Calculated properties

We ran r2SCAN on SrRh4Ga3Ge3 [P-6m2] and found that its volume is 16.7 Å^3/atom.
When zirconium pentatelluride (ZrTe5) [Cmcm] is calculated with r2SCAN+D4, the volume is 34.4 Å^3/atom.
We ran r2SCAN on Zr2NSe2 [R-3m] and found that its volume is 19.6 Å^3/atom.
When YPd3B2 [P6/mmm] is calculated with r2SCAN, the volume is 13.8 Å^3/atom.
We ran r2SCAN+rVV10 on AuTe2I [Pmma] and found that its volume is 31.0 Å^3/atom. Experimentally, AuTe2I (Pmma) has a volume of 30.24 Å³/atom (diffraction).
When LiSiAsS [P3m1] is calculated with r2SCAN, the volume is 20.5 Å^3/atom.
When KCd4P3 [R-3m] is calculated with HSE06, the volume is 24.8 Å^3/atom. Measurements on KCd4P3 (R-3m) find a volume of 24.20 Å³/atom (200 K, diffraction).
When LiMg2In [Pmmn] is calculated with PBE, the volume is 21.2 Å^3/atom.
When HgInAlTe4 [I-4] is calculated with r2SCAN, the volume is 34.9 Å^3/atom.
When TiAs2O5 [Cc] is calculated with r2SCAN+rVV10, the volume is 17.8 Å^3/atom.
We ran r2SCAN on ordered Mg0.75Cd0.25 [I4/mmm] and found that its volume is 21.7 Å^3/atom.
When ordered Rb1.25Na0.75Te [Pm] is calculated with r2SCAN+rVV10, the volume is 37.9 Å^3/atom.
We ran r2SCAN on LaB2C4 [Cmmm] and found that its volume is 11.5 Å^3/atom.
We ran HSE06+D3 on PbHg2S3 [C2] and found that its volume is 24.3 Å^3/atom.
We ran r2SCAN+rVV10 on Cs2ZnTiSe4 [C222] and found that its volume is 29.8 Å^3/atom.
When LaAgSb2 [I4/mmm] is calculated with r2SCAN+rVV10, the volume is 26.4 Å^3/atom.